Computed values

Crystal & Symmetry & System & measured & Functional & Remark & Result \\
\hline
Hf$_3$Zr$_3$CoSb$_2$ & P-62m & - & - & GGA-PBEsol & - & V/N 20.3 Å3/atom \\
TiPt2Al5 & P2/m & - & - & EAM (force field) & - & arithmetic mean of the Voigt and Reuss shear moduli 42.31 GPa; modulus of elasticity (Hill average) 115.4 GPa; Poisson's ratio (Hill) 0.364; longitudinal acoustic velocity (polycrystalline average) 5.114 km s⁻¹; S-wave velocity of the polycrystalline material 2.367 km s⁻¹; elastic-constant Debye temperature T$_D$ 316.7 K \\
iron monostannide & C2/m & AFM stacking of FM (010) layers & - & r²SCAN & doubtful: it includes the strain energy of another functional's geometry & ΔE relative to the FM-initialized calculation 30.07 meV per Fe atom \\
C$_{16}$H$_{12}$N$_8$Te$_2$ & P-1 & - & - & r2SCAN+D3(BJ) & doubtful: two programs disagree under rVV10 & unit cell dimension b 7.697 Å \\
Ca$_6$W$_2$N$_6$O & R-3 & P = 3 GPa & - & GGA-PBEsol & - & strong optical absorption onset E$_{onset}$ at 10 μm⁻¹ 1.607 eV; R at 589 nm 26.58 %; refractive index at 589 nm 2.771; extinction coefficient k at 589 nm 0.936; refractive index at 193 nm 1.824; extinction coefficient k at 193 nm 1.386 \\
zirconium(IV) telluride & P6$_3$mc & - & - & rVV10 & - & bulk modulus B 28 GPa \\
C$_4$N$_5$S$_3$ & P-1 & P = 4.5 GPa & C4N5S3 (P-1) at ambient pressure: volume = 13.91 Å³/atom (293 K, diffraction) & r2SCAN+D3(BJ) & - & V/N 11.6 Å3/atom \\
GaIn$_4$AsSb$_4$ & R3m & - & - & PET-OMAD-S (machine-learned potential) & - & ΔE$_f$ -0.06 eV atom⁻¹ \\
ordered ZnSe$_{0.8}$Te$_{0.2}$ & R3m & - & - & r²SCAN & - & a-axis length 4.073 Å; lattice parameter c 49.84 Å; crystallographic density D$_x$ 5.360 g/cm3; mean distance to the closest neighbouring atom 2.467 Å \\
Cs$_3$FeS$_4$ & I4/mmm & - & - & HSE & not the ground state; doubtful: two programs disagree under PBEsol & calculated bandgap energy 0.74 eV \\
Ti$_2$NbCu$_6$Al$_3$ & P4/mmm & - & - & GGA-PBEsol & - & magnetic moment per atom 0.09 μ_B/atom \\
RuGe2 & Cmce & - & - & HSE & - & ΔE$_f$ -0.15 eV atom⁻¹ \\
MgInAlTe$_4$ & I-4 & - & - & r²SCAN & - & electron effective mass 0.44 mₑ \\
C4H6As10 & P21/c & at 1 GPa & - & HSE06+D3(BJ) & - & calculated bandgap energy 0.46 eV \\
scandium monotelluride & P6$_3$/mmc & - & - & HSE & - & electronic DOS in a window of about ±0.2 eV centered on the Fermi energy 0.407 states/eV per atom \\
BaPb$_3$ & R-3m & - & band gap = 0 eV (a metal, no gap) & rSCAN & - & calculated bandgap energy 0.00 eV \\
CdGa$_4$Sb$_4$S & R3m & ε_[11-20] = +2.4%, uniaxial & - & GGA-PBEsol & - & strain energy per atom 3.446 meV/atom; uniaxial stress (tension positive) 1.728 GPa \\
Fe5CoNi2 & I4/mmm & -2% biaxial strain in the (001) plane & - & r²SCAN & - & electronic DOS in a window of about ±0.2 eV centered on the Fermi energy 0.523 states/eV per atom; DOS spin polarization near E$_F$ -49.33 %; maximum atom-resolved spin moment 2.803 μ_B \\
Li2ReBr6 & P-31m & - & - & HSE & not the ground state & calculated bandgap energy 2.52 eV \\
Y5Cu4Ga & P4/mmm & at 1 GPa & - & GGA-PBEsol & - & calculated bandgap energy 0.00 eV \\
C40 tantalum disilicide & P6$_4$22 & biaxial ε$_∥$ = -0.75%, (0001) plane & - & SCAN & - & electronic DOS in a window of about ±0.2 eV centered on the Fermi energy 0.348 states/eV per atom \\
disodium hexafluoroiridate & P-31m & - & - & mBEEF & - & magnetic moment per atom 0.11 μ_B/atom \\
orthorhombic perovskite lanthanum indium oxide & - & - & volume = 13.97 Å³/atom (295 K, diffraction) & GGA-PBEsol & - & V/N 13.9 Å3/atom \\
Zr$_6$CBi & R-3 & - & - & DFT-LDA & - & V/N 20.2 Å3/atom \\
MnSbS$_2$Br & C2/m & biaxial ε$_∥$ = -1%, (001) plane & - & r2SCAN+rVV10 & - & maximum atom-resolved spin moment 4.478 μ_B \\
AgAu$_2$AsTe$_4$ & I-42m & - & - & PET-MAD-S 1.6 (machine-learned potential) & - & lowest optical phonon frequency at Γ (imaginary shown as negative) 14.94 cm^-1 \\
Mg$_2$ZrMnN$_4$ & P2/m & - & - & LAK & - & maximum atom-resolved spin moment 3.015 μ_B \\
HfW$_3$N$_2$ & P4mm & - & - & HSE & - & C$_{33}$ 566.8 GPa; C$_{44}$ 151.0 GPa; Poisson's ratio (Hill) 0.269; longitudinal acoustic velocity (polycrystalline average) 5.805 km s⁻¹; S-wave velocity of the polycrystalline material 3.265 km s⁻¹; elastic-constant Debye temperature T$_D$ 466.4 K \\
Cr$_2$PtB$_2$ & Immm & using the Cr$_2$NiB$_2$ cell parameters & - & GGA-PBEsol & - & electronic DOS in a window of about ±0.2 eV centered on the Fermi energy 0.637 states/eV per atom \\
Ti$_2$CuAl$_3$ & P6$_3$/mmc & - & - & r²SCAN & doubtful & V/N 15.1 Å3/atom \\
Sc$_5$PSe$_4$ & I4/m & P = 8 GPa & - & WC & - & calculated bandgap energy 0.00 eV \\
Al5P2AsSb2 & Imm2 & - & - & PET-OMAD-S (machine-learned potential) & - & elastic-constant Debye temperature T$_D$ 344.7 K \\